{"formula": "SnCd6S3Te4", "sg": "Cm, #8", "case": "in the unit cell of SnGe6S3Te4", "xc": "HSE06 hybrid DFT", "calculated E_gap [eV]": 0.00}
{"formula": "BAlAs2", "sg": "Pmm2, #25", "case": "biaxially strained by +3% in the (001) plane", "xc": "SCAN+rVV10", "volume per atom [Å³ per atom]": 18.5}
{"formula": "wurtzite BeO", "case": "biaxially strained by +2% in the (10-10) plane", "xc": "HSE06 hybrid DFT", "calculated E_gap [eV]": 9.16, "experiment": "unstrained BeO (P63mc): band gap = 10.6 eV"}
{"formula": "Sc2ZrAlN", "sg": "P4/mmm, #123", "xc": "DFT (PBEsol)", "(ρλ)_ab [10⁻¹⁶ Ω m²]": 16.71, "ρλ along the c-axis [10⁻¹⁶ Ω m²]": 13.50, "polycrystalline Poisson's ratio ν (Hill average)": 0.215, "longitudinal sound speed in the polycrystalline material [km/s]": 7.577, "speed of sound (shear waves, polycrystal) [km/s]": 4.568, "elastic Debye temperature θD [K]": 587.2}
{"formula": "SiC2O4", "sg": "C2/c, #15", "xc": "M11", "calculated E_gap [eV]": 7.81}
{"formula": "Ga4N3P", "sg": "P-43m, #215", "case": "in the unit cell of Al4N3P", "xc": "HSE06 hybrid DFT", "calculated E_gap [eV]": 0.78}
{"formula": "Mg3AuGa3Ge2", "sg": "P-62m", "xc": "DFT (PBEsol)", "near-Fermi-level density of states (DOS, window half-width ≈ 0.2 eV) [states/eV per atom]": 0.284, "Voigt–Reuss–Hill shear modulus [GPa]": 27.99, "VRH-averaged elastic modulus E [GPa]": 74.24, "c11 [GPa]": 112.2, "c12 [GPa]": 56.71, "c13 [GPa]": 42.64}
{"formula": "L12-ordered Au3Cu", "case": "shear strain of +3.6% between the [110] and [001] directions", "xc": "HISS", "remark": "doubtful: the k-mesh, or the interpolation on it, may be too coarse", "near-Fermi-level density of states (DOS, window half-width ≈ 0.2 eV) [states/eV per atom]": 0.249, "Fermi-surface average of vF [10⁵ m/s]": 10.70}
{"formula": "SrZrN2", "sg": "R-3m, #166", "case": "biaxially strained by +3.6% in the (0001) plane", "xc": "r²SCAN0", "calculated E_gap [eV]": 2.22}
{"formula": "In2Au2Ag", "sg": "P-3m1, #164", "xc": "HSE06 hybrid DFT", "near-Fermi-level density of states (DOS, window half-width ≈ 0.2 eV) [states/eV per atom]": 0.217}
{"formula": "InAlN2", "sg": "P-4m2, #115", "case": "at 6 GPa", "xc": "DFT (PBEsol)", "wavenumber of the lowest-lying optical phonon at the Brillouin zone centre (negative if imaginary) [cm-1]": 201.4}
{"formula": "ZnO", "xc": "r2SCAN meta-GGA", "average lattice thermal conductivity at 300 K [W m-1 K-1]": 49.59, "lattice thermal conductivity κ⊥ (normal to c) at 300 K [W m-1 K-1]": 47.90, "lattice contribution to the c-axis thermal conductivity at 300 K [W m-1 K-1]": 52.97, "mean phonon thermal conductivity κph at 300 K, excluding phonon-isotope scattering [W m-1 K-1]": 55.05, "experiment": "thermal conductivity = 0.6 W/(cm K), thermal conductivity = 60 W/(m K) (wurtzite, in the basal plane), thermal conductivity = 54 W/(m K) (single crystal, along c, 300 K)"}
{"formula": "Y2FeZnC", "sg": "P4/mmm, #123", "xc": "DFT (PBEsol)", "volume per atom [Å³ per atom]": 17.4}
{"formula": "AgCuHgPbTe4", "sg": "I-4", "xc": "DFT-LDA", "wavenumber of the lowest-lying optical phonon at the Brillouin zone centre (negative if imaginary) [cm-1]": 31.27}
{"formula": "CsIS2O", "sg": "Cm", "xc": "DFT (PBEsol)", "remark": "doubtful", "one-third of the trace of the high-frequency dielectric tensor": 6.845, "long-wavelength index of refraction (isotropic average)": 2.616}
{"formula": "NaLi3Be2Te2S2", "sg": "Cm", "xc": "HISS", "calculated E_gap [eV]": 3.83}
{"formula": "SrIrFeB2", "sg": "I-4m2, #119", "xc": "MACE-MPA-0 (machine-learned potential)", "formation energy per atom [eV atom⁻¹]": -0.36}
{"formula": "CaAlGaTe4", "sg": "Ama2, #40", "xc": "DFT (PBEsol)", "directionally averaged hole effective mass (harmonic mean) [m₀]": 0.426, "Voigt–Reuss–Hill shear modulus [GPa]": 17.07, "VRH-averaged elastic modulus E [GPa]": 42.99, "highest zone-center phonon frequency of the computed cell [cm-1]": 325.1, "CaAl2Te4–CaGa2Te4 mixing energy (Cccm endmembers as reference) [meV per atom]": 1.069, "polycrystalline Poisson's ratio ν (Hill average)": 0.259}
{"formula": "Sn3Si2", "sg": "Imm2, #44", "case": "+0.5% [010] uniaxial strain", "xc": "DFT (PBEsol)", "near-Fermi-level density of states (DOS, window half-width ≈ 0.2 eV) [states/eV per atom]": 0.075, "strain energy Es [meV per atom]": 0.162, "uniaxial stress σ (positive in tension) [GPa]": 0.407}
{"formula": "GaAl3As4", "sg": "P-43m, #215", "case": "biaxially strained by -1.5% in the (001) plane", "xc": "r2SCAN meta-GGA", "calculated density [g/cc]": 4.160, "nearest-neighbor distance averaged over all atoms [Å]": 2.443, "shortest Ga–neighbor distance in the first coordination shell [Å]": 2.449, "maximum first-shell Ga–neighbour separation r_max [Å]": 2.449, "(001) out-of-plane strain [%]": 1.392}
{"formula": "MgHgSeTe", "sg": "R3m, #160", "xc": "PBEsol+D3(BJ)", "CBM effective mass [m₀]": 0.05}
{"formula": "CdZn5S5Se", "sg": "P3m1, #156", "xc": "PET-MAD-S 1.6 (machine-learned potential)", "Voigt–Reuss–Hill shear modulus [GPa]": 28.47, "VRH-averaged elastic modulus E [GPa]": 75.07, "c11 [GPa]": 108.2, "c12 [GPa]": 51.87, "c13 [GPa]": 42.08, "c33 [GPa]": 132.0}
{"formula": "Si3Ge2Sn", "sg": "Imm2, #44", "xc": "TASK", "directionally averaged hole effective mass (harmonic mean) [m₀]": 0.145}
{"formula": "BaCaAs2", "sg": "P-6m2, #187", "xc": "MS2", "calculated E_gap [eV]": 0.19}
{"formula": "In5P4Sb", "sg": "Cm, #8", "case": "+3% [100] uniaxial strain", "xc": "PBEsol+D3(BJ)", "strain energy Es [meV per atom]": 6.907, "uniaxial stress σ (positive in tension) [GPa]": 2.767}
{"formula": "SrTiP2O8", "sg": "C2/m, #12", "xc": "mBEEF", "volume per atom [Å³ per atom]": 13.2, "experiment": "SrTiP2O8 (C2/c): volume = 12.90 Å³/atom (293 K, diffraction)"}
{"formula": "Ni2Ga2Si", "sg": "P-3m1, #164", "xc": "PET-OMat-S (machine-learned potential)", "formation energy per atom [eV atom⁻¹]": -0.38}
{"formula": "SrAg2S2", "sg": "I4/mmm, #139", "xc": "DFT (PBEsol)", "calculated density [g/cc]": 5.959, "nearest-neighbor distance averaged over all atoms [Å]": 2.756, "unit-cell edge length a [Å]": 3.921, "lattice parameter c [Å]": 13.32, "mean bond length between the Sr site and its 8 nearest neighbours [Å]": 3.174}
{"formula": "Nb6RhAu", "sg": "Pm-3", "xc": "DFT (PBEsol)", "volume per atom [Å³ per atom]": 16.9}
{"formula": "cubic TiC", "case": "-1.5% [001] uniaxial strain", "xc": "r²SCAN+rVV10", "near-Fermi-level density of states (DOS, window half-width ≈ 0.2 eV) [states/eV per atom]": 0.127, "orientationally averaged unscreened plasma frequency [eV]": 3.806, "ħω_p,ab [eV]": 3.835, "Drude plasma frequency for light polarized along c [eV]": 3.748, "product of resistivity and electron mean free path, averaged over directions [10⁻¹⁶ Ω m²]": 23.58, "(ρλ)_ab [10⁻¹⁶ Ω m²]": 23.23}
{"formula": "TiSi3C4", "sg": "P3m1", "case": "+1.6% uniaxial strain along [0001]", "xc": "DFT (PBEsol)", "strain energy Es [meV per atom]": 3.617, "uniaxial stress σ (positive in tension) [GPa]": 6.664}
{"formula": "VWSe2Te2", "sg": "P3m1, #156", "xc": "HSE06 hybrid DFT", "largest local magnetic moment (spin contribution) [μB]": 1.315}